Computed values

HSE06 predicts that a neutral Pt-on-Nb antisite defect in rhombohedral PtMn<sub>3</sub>Nb<sub>2</sub> [R-3m, no. 166] (24-atom cell) has a density of states within about 0.4 eV of the Fermi level of 0.593 states/eV per atom.

r²SCAN+D3(BJ) predicts that an ultrathin sheet of monoclinic Sn<sub>3</sub>TiS<sub>3</sub>Se<sub>5</sub> [Pm, no. 6] (2 layers) (remark: doubtful) has an electron affinity of 5.9 eV.

HSE06 predicts that Zn substituting for Ga (site 2 of 3) in Ga7AlAs8 [Fmm2] (1 in 14) (remark: doubtful: it includes the strain energy of another functional's geometry) has a substitution energy of 1.1 eV.

HSE06 gives cubic Al<sub>4</sub>Co<sub>8</sub>ScZr<sub>3</sub> [Pm-3m, no. 221] (remark: doubtful: the reference from which the result counts may be unsound) an energy of mixing from ZrCo2Al and ScCo2Al in the Pm-3m structure of -46.50 meV/atom.

PBEsol+DMFT gives a Co substitutional on Ni (site 1 of 3) in rhombohedral Ni<sub>5</sub>Pd<sub>2</sub> [R-3m, no. 166] (20% Co) a largest lasting moment of a d shell in the paramagnet of 1.548 μB and a largest instantaneous moment of a d shell of 1.880 μB.

PBEsol predicts that the (100) surface plane of orthorhombic FeZr<sub>2</sub>Sc [Pnma, no. 62] (9.4 Å film) has a work function of 3.5 eV.

r2SCAN gives a Ga substitutional on Ni (next to 2 Ag, 4 Cu, 4 Ni and 2 Sn) in orthorhombic Sn<sub>3</sub>Cu<sub>4</sub>AgNi<sub>8</sub> [Pmmm, no. 47] (1 in 16) a lattice constant a of 3.817 Å, a lattice constant b of 7.089 Å, a lattice constant c of 7.644 Å, a mean distance from the doped site to its 12 nearest neighbours of 2.656 Å and a change in volume per atom of 1.317 %.

HISS gives a (110) thin film of AlIrRuTi (about 11 Å thick, with Tl for the outermost Al) a calculated band gap of 0.0 eV.

r²SCAN-L gives orthorhombic InPd<sub>3</sub>Nb<sub>12</sub> [Pmmm, no. 47] a density of states within about 0.4 eV of the Fermi level of 1.097 states/eV per atom.

PBEsol predicts that the (110) surface of WVO4 [I41md] (4.7 Å film) has a net moment of 0.2 μB/atom.

HISS predicts that monoclinic Cu<sub>2</sub>Ag<sub>2</sub>Pt<sub>3</sub> [C2/m, no. 12] has a density of states within about 0.4 eV of the Fermi level of 0.298 states/eV per atom.

r2SCAN gives a neutral missing As atom in cubic Ga<sub>4</sub>AsBi<sub>3</sub> [P-43m, no. 215] (32-atom cell, from the pure elements) a defect formation energy of 3.2 eV.

PBEsol predicts that rhombohedral Bi<sub>2</sub>AuRb<sub>2</sub>Cs<sub>3</sub> [R-3m, no. 166] has a calculated band gap of 0.5 eV.

HSE06 gives the (010) surface plane of monoclinic InHg<sub>2</sub>Se [C2/m, no. 12] (10.2 Å film) an ionization energy of 4.6 eV.

rigid-ion Morse (force field) predicts that monoclinic AlScMg<sub>3</sub>SiO<sub>8</sub> [Cm, no. 8] has a highest zone-centre vibration of the computed cell of 915.0 cm⁻¹.

revTPSS predicts that the (001) surface plane of orthorhombic AlSiP<sub>3</sub> [Pnma, no. 62] (6.1 Å film) has an ionization energy of 5.2 eV.

r2SCAN gives a (100) thin film of NiPd<sub>2</sub>Pt<sub>2</sub>Fe<sub>4</sub> (about 11 Å thick (on the ordered crystal's own axes)) a work function of 4.4 eV.

LDA predicts that a F substitutional on O (next to 3 Mg and 1 Zn) in orthorhombic ordered Mg<sub>0.5</sub>Zn<sub>0.5</sub>O [Pmc2<sub>1</sub>, no. 26] (1 in 16) has a calculated widest gap near the Fermi level of 1.398 eV and a calculated gap between filled and empty levels of 0.000 eV. Measurements on Mg0.5Zn0.5O (alloy, P63mc) find a band gap of 4.5 eV (film).

r2SCAN predicts that trigonal Pt<sub>2</sub>HfO<sub>6</sub> [P-31m, no. 162] has an energy of formation of -1.6 eV/atom.

PET-MAD-S 1.6 (machine-learned potential) predicts that a vanadium substitutional on Ti in cubic Al<sub>16</sub>Ir<sub>7</sub>Ti<sub>6</sub> [Fm-3m, no. 225] (1 in 6) has a substitution energy of 0.8 eV.

r²SCAN+D3(BJ) predicts that a neutral Cu-on-Nb antisite defect in tetragonal CuPd<sub>6</sub>Nb [P4/mmm, no. 123] (32-atom cell, from the pure elements) has a defect formation energy of 2.1 eV.

PET-OMat-S (machine-learned potential) predicts that TiCr2Te6 [C2/m] (remark: doubtful: it includes the strain energy of another functional's geometry) has an energy of formation of -0.4 eV/atom.

PBEsol gives a Mg substitutional on Si (next to 6 Si) in rhombohedral ordered Ge<sub>0.125</sub>Si<sub>0.875</sub> [R-3m, no. 166] (1 in 28) a density of states within about 0.4 eV of the Fermi level of 0.493 states/eV per atom.

r2SCAN predicts that Ag substituting for Mg in MgGeP2 [I-42d] (1 in 10) has a net spin moment of the cell of 0.926 μB and a largest spin moment on one atom of 0.122 μB.